Simulation summary

compound, space group, system, measured, functional, remark, calculated band gap [eV]
calcium metavanadate (CaV₂O₆), "C2/m, no. 12", -, -, PBE, -, 2.79
WSSe, "R3m, no. 160", "2D sheet, 3 layers thick", "WSSe (R3m): optical gap = 1.84 eV (film, 1 layer, photoluminescence band centre)", r2SCAN, -, 0.36
anatase titanium(IV) oxide, -, -, band gap = 3.2 eV (anatase), r2SCAN, -, 2.53
Mo₂SeS₃, -, 2D sheet, -, GFN1-xTB (tight binding), -, 1.27
indium gallium arsenide In₂Ga₃As₅, "C2, no. 5", -, "Ga0.6In0.4As (alloy, F-43m): band gap = 0.9 eV (polycrystal, direct, n-type, extrapolated to 0 K, optical absorption)", HSE06@PBE, -, 0.73
EuGe2-type strontium digermanide(11-20) slab, -, 6.2 Å thick, -, RPBE+D3, -, 0.00
cesium rubidium chloride CsRbCl₂, "P4/mmm, no. 123", -, -, HSE06, -, 6.00
hexagonal diamond elemental silicon(11-20) slab, -, 3.8 Å thick hydrogen-passivated film, "bulk Si (4-layer polytype, P63/mmc): band gap = 1.2 eV (optical transmission)", HSE06, -, 3.90
GeSSe, "P2₁/m, no. 11", "2D sheet, 3 layers thick", -, r²SCAN+D3(BJ), doubtful: so small a gap may close between the k-points, 0.05
B₄N₃P, "R-3m, no. 166", "2D sheet, 1 monolayer", -, HSE06@PBE, -, 4.39
ZrN, P63/mmc, "(10-10) surface, 5.5 Å film", "bulk ZrN (Fm-3m): band gap = 0 eV (a metal, no gap)", revPBE, -, 0.00
Ba₄HF₃Cl₄, "I-42m, no. 121", -, -, PBE0@PBE, -, 6.22
Rb₂KAsF₆, "Fm-3m, no. 225", -, -, r2SCAN, -, 4.99
LiI, -, "(001) film, about 15 Å thick, with Ag for the outermost Li", -, HSE06@PBE, -, 1.91
TaPbSe2, P-6m2, -, "band gap = 0 eV (a metal, no gap)", r²SCAN+rVV10, -, 0.00
wurtzite indium monophosphide, "P6₃mc, no. 186", -, "InP (P63mc): band gap = 1.42 eV (nanostructure, 300 K, photoluminescence)", PBE, -, 0.50
intermetallic RhCo₂(10-10) slab, "P-3m1, no. 164", 4.5 Å thick, -, PBEsol, -, 0.00
barium strontium oxide BaSrO₂, "R-3m, no. 166", -, -, HSE06@PBE, -, 4.20
gallium aluminum phosphide Ga₂AlP₃, "Imm2, no. 44", -, -, PBE, -, 1.68
tantalum niobium tungsten carbide TaNb₂W₃C₅, "Cm, no. 8", -, -, PBE, -, 0.00
lanthanum aluminum germanide (LaAlGe), -, "(110) surface slab, approx. thickness 8 Å, In instead of the outermost Al", -, r2SCAN, -, 0.00
lithium metatitanate (Li₂TiO₃), "C2/c, no. 15", -, -, LDA, -, 2.44
lithium yttrium sulfide LiYS₂, "R-3m, no. 166", "(11-20) facet, 5.8 Å thick", -, HSE06@PBE, -, 2.44
rock-salt lithium bromide(001) slab, "Fm-3m, no. 225", 16.2 Å thick, bulk LiBr (Fm-3m): optical gap = 7.2 eV (lowest absorption peak), LDA, -, 4.91
brucite (H₂MgO₂), -, -, -, LDA, -, 4.32
Ga2AlAs2Sb, P3m1, "(11-20) surface, 8.3 Å film", -, PBE, -, 0.94
tungsten molybdenum sulfide WMoS₄, "Pm, no. 6", "2D sheet, 4 layers thick", "WMoS4 (alloy, P63/mmc): band gap = 2.2 eV (1 layer, 300 K, scanning tunnelling spectroscopy)", PBE, -, 0.91
platinum ditelluride (PtTe₂), "P-3m1, no. 164", -, "PtTe2 (1T monolayer, P-3m1): band gap = 0.51 eV (monolayer, film, scanning tunneling spectroscopy)", WC, -, 0.00
wurtzite MgTe, P63mc, -, "band gap = 3.49 eV (β, wurtzite, direct)", WC, -, 2.24
barium metaantimonate (BaSb₂O₆), "P-31m, no. 162", -, -, revPBE, -, 2.83
chalcopyrite magnesium silicon nitride, "I-42d, no. 122", -, MgSiN2 (Pna21): band gap = 5.6 eV (X-ray emission and absorption), SCAN, -, 4.00
alpha-lithium aluminium oxide, -, -, -, HSE06@PBE, -, 8.33